Computed values

| formula | symmetry | system | functional | remark | result | lab value |
|---|---|---|---|---|---|---|
| Bi4S3Te3 | - | sheet, +2% uniaxial strain in its plane, at right angles to a shortest lattice vector | LDA | - | electron effective mass 0.11 m_0 | - |
| Sc3LaN | Pm-3m | - | RPBE | - | average volume per atom 21.2 A^3/atom | - |
| TiSiC2 | P3m1, #156 | P3m1 site ordering, fraction of unlike pairs = 12% | GGA-PBE | - | enthalpy of formation -0.19 eV/atom | - |
| ScVI6 | P-31m, #162 | - | PBE+D3(BJ) | - | crystal density 4.999 g/cc; mean NN distance 2.775 Å; lattice parameter a 7.023 Å; lattice parameter c 6.668 Å; avg. NN distance at the I site (2 neighbors) 2.810 Å | - |
| Nb6ZnSn | Pm-3 | - | GGA-PBE | - | enthalpy of formation -0.05 eV/atom | - |
| HfZrSe4 | - | two-dimensional (2D) nanosheet, uniaxial strain of +1.5% parallel to the shortest primitive vector | GGA-PBEsol | - | E_vac − E_CBM 5.15 eV | - |
| cuprite (Cu2O) | - | (001) biaxial strain, ε = +1.5% | GGA-PBE | - | E(ε) − E(0) 0.793 meV atom⁻¹; half-trace of the in-plane stress tensor (compression negative) 0.693 GPa | - |
| PdNi7 | C2/m, #12 | - | GGA-PBEsol | - | density of electronic states g(E) within roughly 0.2 eV on either side of the Fermi level 1.613 states/eV per atom; electron spin polarization in an energy window around E_F -79.08 %; highest spin moment of any atom 0.712 μB | - |
| MgScGaSnN4 | Pm, #6 | +3.6% biaxial strain in (100), no Poisson relaxation | PW91 | - | calculated lowest direct bandgap 0.833 eV | - |
| Al2PAs | Ima2, #46 | - | PET-OMAD-S (machine-learned potential) | - | bulk elastic modulus 76 GPa | - |
| BN | P-6m2, #187 | +3% biaxial strain in (0001), no Poisson relaxation | GFN1-xTB (tight binding) | without LO-TO splitting | top zone-centre optical mode 1085 cm⁻¹ | unstrained BN (hexagonal, AA' stacking, P63/mmc): highest zone-centre phonon = 1366 cm⁻¹ (Raman spectroscopy) |
| SiGeO4 | P21/c, #14 | +2.25% biaxial strain in (001), no Poisson relaxation | rigid-ion Morse (force field) | - | E(ε) − E(0) 16.13 meV atom⁻¹; half-trace of the in-plane stress tensor (compression negative) 11.96 GPa | - |
| AlB7N8 | Cm, #8 | external pressure of 1 GPa | GFN1-xTB (tight binding) | doubtful: it relaxed to a cell whose proportions differ from the given one's by over 8% | electron effective mass 1.20 m_0 | - |
| Cs2CdS2O6 | R-3m | - | GGA-PBEsol | - | calculated lowest direct bandgap 3.494 eV | - |
| KLaTi2O6 | P4/mmm, #123 | - | MACE-MPA-0 (machine-learned potential) | without LO-TO splitting | top zone-centre optical mode 735 cm⁻¹ | - |
| Cu6Hg3As4S12 | R3, #146 | -3% [0001] uniaxial strain | GGA-PBEsol | - | average volume per atom 19.6 A^3/atom | unstrained Cu6Hg3As4S12 (R3): volume = 20.31 Å³/atom (diffraction) |
| L12 NbRu3 | Pm-3m | - | r²SCAN | - | C44 178.7 GPa; Poisson's ratio (Hill) 0.296; longitudinal acoustic velocity (polycrystalline average) 6.410 km/s; shear sound speed (polycrystalline) 3.447 km/s; elastic Debye temperature θ_D 469.4 K | - |
| Sn2GeTe3 | P-3m1, #164 | -1.2% [1-100] uniaxial strain | LDA | - | lattice parameter a 4.239 Å; lattice parameter c 10.79 Å; crystal density 6.796 g/cc; mean NN distance 3.016 Å; shortest Te–X distance (X in the first shell) 2.941 Å; longest Te–neighbour distance in the first coordination sphere 3.102 Å | - |
| Sn2SSe | Pmn21, #31 | +1% [001] uniaxial strain | vdW-DF-C09 | - | electron effective mass 0.19 m_0 | - |
| PbZrO3 | Amm2, #38 | - | GGA-PBEsol | - | electron effective mass 0.33 m_0 | - |
| Ca4SbNbS8 | C2/m, #12 | - | revPBE | doubtful: it includes the strain energy of another functional's geometry | enthalpy of formation -1.28 eV/atom | - |
| TaNbCN | P4/mmm, #123 | (100) biaxial strain, ε = -1.2% | r²SCAN | - | lattice parameter c 4.404 Å; crystal density 11.55 g/cc; mean NN distance 2.202 Å; shortest N–X distance (X in the first shell) 2.202 Å; longest N–neighbour distance in the first coordination sphere 2.213 Å; out-of-plane strain ε_⊥ for the (100) orientation 0.960 % | - |
| 2H-AlP | - | - | vdW-DF-C09 | - | C33 170.8 GPa; C44 34.16 GPa; Poisson's ratio (Hill) 0.280; H_V (empirical estimate) 6.435 GPa; longitudinal acoustic velocity (polycrystalline average) 7.787 km/s; shear sound speed (polycrystalline) 4.305 km/s | AlP (zincblende, F-43m): Vickers hardness = 9.4 GPa |
| Na2ZnBr4 | Pnma, #62 | (001) biaxial strain, ε = -1.6% | GGA-PBEsol | - | longest Na–neighbour distance in the first coordination sphere 2.981 Å; out-of-plane strain ε_⊥ for the (001) orientation 1.236 % | - |
| In3Se2S | - | sheet, +1% biaxial strain in its plane | HSE06@PBE | doubtful | ionization energy 6.50 eV | - |
| Ta3NbC4 | Cmmm, #65 | - | PET-OMat-S (machine-learned potential) | - | G_H 175.5 GPa; VRH-averaged elastic modulus E 442.7 GPa | - |
| CsPbBrCl2 perovskite | P4/mmm, #123 | +1.5% [001] uniaxial strain | r²SCAN | - | electron effective mass 0.23 m_0 | - |
| 2H-ScCuO2 | P63/mmc | at 3 GPa | GGA-PBE | - | average volume per atom 12.8 A^3/atom | ScCuO2 (P63/mmc) at ambient pressure: volume = 12.78 Å³/atom (11 K, diffraction) |
| cubic RbCdF3 | - | - | GGA-PBEsol | doubtful | directionally averaged hole effective mass (harmonic mean) 0.909 m_0 | - |
| SrY | Cmmm, #65 | - | PBEsol+U | doubtful | density of electronic states g(E) within roughly 0.4 eV on either side of the Fermi level 1.661 states/eV per atom | - |
| WVC | Pna21, #33 | - | PET-OMat-S (machine-learned potential) | - | G_H 136.1 GPa; VRH-averaged elastic modulus E 351.2 GPa; Poisson's ratio (Hill) 0.291; longitudinal acoustic velocity (polycrystalline average) 6.312 km/s; shear sound speed (polycrystalline) 3.430 km/s; elastic Debye temperature θ_D 500.2 K | - |
| WMo2ReS8 | P3m1, #156 | - | GGA-PBE | - | magnetic moment per atom 0.00 μ_B/atom | - |